Computed values

V4GaAlB4 (Cmmm) was studied in GGA-PBEsol, where its ρ_calc equals 5.705 g cm⁻³, its avg. NN distance r_NN equals 2.036 Å, its cell length a equals 2.991 Å, its unit cell dimension b equals 10.99 Å, its cell parameter along the c axis equals 6.090 Å and its avg. NN distance at the V site (6 neighbors) equals 2.228 Å.

Within GGA-PBE, A15 Nb3Si (Pm-3n) (P = 4 GPa) is found to have a V/N of 16 A^3/atom. Experiment gives Nb3Si (Pm-3m) at ambient pressure a volume of 18.79 Å³/atom (diffraction).

Mn2HfTiO6 (R3) was studied in PBE+U, where its effective mass of electrons equals 2.44 m₀.

Within GGA-PBE, rock-salt SnTe (Fm-3m) (-3% biaxial strain in the (001) plane) (remark: without LO-TO splitting) is found to have a highest-frequency Γ mode without LO–TO splitting of 52 cm^-1. Experiment gives unstrained SnTe (rock salt, Fm-3m) a zone-centre TO phonon of 3.2 meV (4 K).

B1 indium nitride was studied in GGA-PBEsol, where its isotropic shear modulus μ (Hill approximation) equals 104.7 GPa, its polycrystalline Young's modulus (Hill) equals 263.0 GPa, its energy relative to wurtzite equals 167.4 meV atom⁻¹, its Voigt-Reuss-Hill Poisson ratio ν_VRH equals 0.256, its isotropic aggregate V_P equals 6.105 km/s and its polycrystalline transverse sound velocity equals 3.497 km/s.

Within r²SCAN, Co2Ni2SiGe3 (Pm) (at the lattice parameters of Pd2Ni2SiGe3) is found to have an electronic density of states near the Fermi level (within about 0.2 eV) of 0.431 states/eV per atom.

BiYO2Te (I4mm) (+2.4% [100] uniaxial strain, lateral dimensions fixed) was studied in HSE06@PBE, where its calculated energy band gap equals 1.3 eV.

CrMoC2 (P4/mmm) was studied in revPBE, where its incompressibility equals 286 GPa.

Within PET-OMat-S (machine-learned potential), TiHfFe4 (F-43m) is found to have a ΔE_f of -0.3 eV per atom.

Within SCAN, B2 FeCo (Pm-3m) is found to have a total magnetic moment per atom of 2.4 μB per atom. When it is measured, the saturation moment per atom is 2.4 μB (nearly complete atomic order).

Within rev-vdW-DF2, Ge2Bi2Te5 (R3m) (uniaxial [1-100] strain of -1.5%) is found to have a cell length a of 4.244 Å, a cell parameter along the c axis of 54.20 Å, a ρ_calc of 7.010 g cm⁻³, an avg. NN distance r_NN of 2.974 Å, a shortest bond length from Bi to its first coordination sphere of 3.042 Å and a longest Bi bond length in the first coordination shell of 3.287 Å. In the lab, unstrained Ge2Bi2Te5 (trigonal, P-3m1) shows a density of 7.244 g/cm³ (calculated from lattice parameters).

TiNiSi4 (Amm2) (P = 4 GPa) was studied in GGA-PBE, where its longest Ni bond length in the first coordination shell equals 2.715 Å and its ΔV/V_0 equals -3.257 %.

V6GaSn (Pm-3) (AFM, alternating (111) planes) was studied in SCAN, where its electronic density of states near the Fermi level (within about 0.2 eV) equals 1.067 states/eV per atom, its spin polarization near E_F equals -39.74 % and its highest spin magnetic moment among all atomic sites equals 0.370 Bohr magnetons.

MgSn3Cd2O6 (P4mm) (P = 4.5 GPa) was studied in r²SCAN (remark: doubtful: the gap is so narrow that the bands may be inverted), where its effective mass of electrons equals 1.28 m₀.

Within GGA-PBEsol, NiFe (R-3m) is found to have a cell length a of 2.469 Å, a cell parameter along the c axis of 12.21 Å, a ρ_calc of 8.855 g cm⁻³, an avg. NN distance r_NN of 2.469 Å, a shortest bond length from Fe to its first coordination sphere of 2.469 Å and a longest Fe bond length in the first coordination shell of 2.484 Å. In the lab, NiFe (tetrataenite, P4/mmm) shows a density of 8.275 g/cm³ (calculated from cell).

tristrontium tungstate (R-3) (at the lattice parameters of Ca3WO6) was studied in GGA-PBEsol, where its effective mass of electrons equals 1.20 m₀.